DFT-LDA run on K2PbClF6 (#225) (remark: doubtful: it includes the strain energy of another functional's geometry) finished: energy of formation = -2.03 eV per atom
DFT-LDA run on Al4PAs2Sb (#25), (001) biaxial strain, ε∥ = +3%, ε⊥ = 0 (remark: doubtful) finished: hole mass (harmonic mean over directions) = 0.384 m_e
PET-MAD-S 1.6 (machine-learned potential) run on InGaAl4N6 (#8) finished: shear modulus (Hill average) = 109.8 GPa, Young's modulus (Hill average) = 276.0 GPa, Poisson's ratio (Hill average) = 0.257, Vickers hardness (empirical estimate) = 16.57 GPa, longitudinal speed of sound in a polycrystal = 8.561 km/s, transverse speed of sound in a polycrystal = 4.894 km/s
r2SCAN meta-GGA run on A-type lanthanum(III) oxide, +1.5% isotropic strain within the (0001) plane finished: calculated band gap = 4.06 eV [observed: unstrained La2O3 (P-3m1): band gap 6.0 eV]
GGA-PBE run on wurtzite AlP (P63mc) finished: calculated band gap = 1.96 eV [observed: AlP (F-43m): band gap 2.45 eV (300 K)]
GGA-PBEsol run on SnGeO4, freestanding sheet, +0.8% uniaxial strain along the shortest lattice vector finished: lattice constant a = 3.055 Å, lattice constant b = 5.248 Å, mean distance to the nearest neighbour = 1.964 Å, height between the outermost atoms = 1.987 Å, shortest distance from Sn to its first shell of neighbours = 2.070 Å, longest distance from Sn to its first shell of neighbours = 2.083 Å
PET-OMAD-S+D3(BJ) (machine-learned potential) run on InGaAl2N4 (#6), uniaxially strained by +1.5% along [100] finished: volume = 11.8 Å³ per atom
r2SCAN meta-GGA run on NiZnInSb (P3m1) (remark: doubtful: it includes the strain energy of another functional's geometry) finished: energy of formation = -0.16 eV per atom
rSCAN run on W2SSe3, freestanding sheet (remark: doubtful) finished: electron affinity = 3.81 eV
rigid-ion Morse (force field) run on GeTi3O8 (#160) finished: volume = 22.6 Å³ per atom
GLLB-SC run on MgZn3O4 (#38), uniaxially strained by -2% along [010] finished: calculated band gap = 3.20 eV [observed: Mg0.25Zn0.75O (alloy, wurtzite, P63mc): band gap 3.8 eV (film, 300 K, optical absorption)]
GGA-PBEsol run on GaP (gallium(III) phosphide) (#166) finished: shear modulus (Hill average) = 52.82 GPa, Young's modulus (Hill average) = 129.4 GPa, energy relative to the Pa-3 structure = -16.25 meV/atom, Poisson's ratio (Hill average) = 0.225, Vickers hardness (empirical estimate) = 7.976 GPa [observed: GaP (F-43m): shear modulus 55.3 GPa (isotropic average of measured elastic constants), Young's modulus 140 GPa, Poisson's ratio 0.31 (single crystal); GaP (zincblende, F-43m): Knoop hardness 964 kgf/mm²]
r²SCAN+rVV10 run on MgCdPb2O4 (P4mm) finished: lattice constant a = 3.998 Å, lattice constant c = 7.980 Å, density = 8.008 g/cm³, mean distance to the nearest neighbour = 2.178 Å
HSE06@PBE run on WMoSe4 (#187), -0.75% isotropic strain within the (0001) plane finished: calculated band gap = 1.22 eV [observed: Mo0.5W0.5Se2 (monolayer, P63/mmc): optical gap 1.65 eV (monolayer, 12 K, photoluminescence)]
PET-OMat-S (machine-learned potential) run on Sc4InN5 (Immm) finished: energy of formation = -1.50 eV per atom
GGA-PBE run on HfZrNb2N4 (Pmmm), +2.25% biaxial strain in the (100) plane, other dimensions held finished: density of states within about 0.2 eV of the Fermi level = 0.480 states/eV per atom, energy relative to the unstrained cell = 20.42 meV/atom, mean in-plane stress, positive in tension = 12.62 GPa
r2SCAN meta-GGA run on Ba2NiVO6 (Fm-3m) finished: largest spin moment on one atom = 1.390 μB
GGA-PBE run on CuSnF6 (R-3), -1% uniaxial strain along [0001] finished: density of states within about 0.2 eV of the Fermi level = 0.508 states/eV per atom, spin polarisation near the Fermi level = -100 %, largest spin moment on one atom = 0.757 μB
PET-OMat-S (machine-learned potential) run on MgRuSn4 (#140), -1.2% isotropic strain within the (001) plane finished: volume = 21.9 Å³ per atom [observed: unstrained MgRuSn4 (I4/mcm): volume 21.21 Å³/atom (diffraction)]
r2SCAN meta-GGA run on ZrSi2N4 (R3m), +1.2% biaxial strain in the (0001) plane finished: mean electronic relative permittivity = 7.022, long-wavelength refractive index (mean over directions) = 2.650, birefringence (extraordinary less ordinary index) = 0.209
GGA-PBE run on CaCuO2 (#63) finished: volume = 13.2 Å³ per atom
r2SCAN meta-GGA run on CdHgSTe (R3m), at 0.5 GPa (remark: without LO-TO splitting) finished: top optical phonon = 258 cm⁻¹
r2SCAN meta-GGA run on Ti2IrCu (#11), constrained to the Ti2CoCu lattice finished: density of states within about 0.2 eV of the Fermi level = 0.810 states/eV per atom
GGA-PBEsol run on TiCuAl (#156) finished: elastic constant C44 = 41.47 GPa, Poisson's ratio (Hill average) = 0.344, longitudinal speed of sound in a polycrystal = 5.738 km/s, transverse speed of sound in a polycrystal = 2.800 km/s, elastic Debye temperature = 384.8 K
DFT-LDA run on rhombohedral cadmium metastannate (remark: doubtful: it includes the strain energy of another functional's geometry) finished: energy relative to the R3m structure = -222.1 meV/atom
SevenNet-0 (machine-learned potential) run on GeSi3 (#10), -0.8% isotropic strain within the (100) plane finished: lowest optical phonon at the zone centre (negative if imaginary) = 102.6 cm⁻¹
GGA-PBEsol run on Al3N2P (#156) finished: volume = 13.2 Å³ per atom
rVV10 run on HfTiV2O8 (#3) (remark: doubtful: it includes the strain energy of another functional's geometry) finished: energy of formation = -2.97 eV per atom
GGA-PBEsol run on MoNiP2 (#164) finished: lattice constant a = 3.310 Å, lattice constant c = 5.533 Å, density = 6.853 g/cm³, mean distance to the nearest neighbour = 2.311 Å, shortest distance from Ni to its first shell of neighbours = 2.260 Å, longest distance from Ni to its first shell of neighbours = 2.260 Å
PBE+U run on HgCoO2 (#33) finished: net moment = 0.00 μB per atom
rVV10 run on HfSTe (#156) finished: lattice constant a = 3.830 Å, lattice constant c = 6.369 Å, density = 6.939 g/cm³, mean distance to the nearest neighbour = 2.686 Å
GGA-PBE run on PbHgSe2 (#166) finished: lowest optical phonon at the zone centre (negative if imaginary) = 30.49 cm⁻¹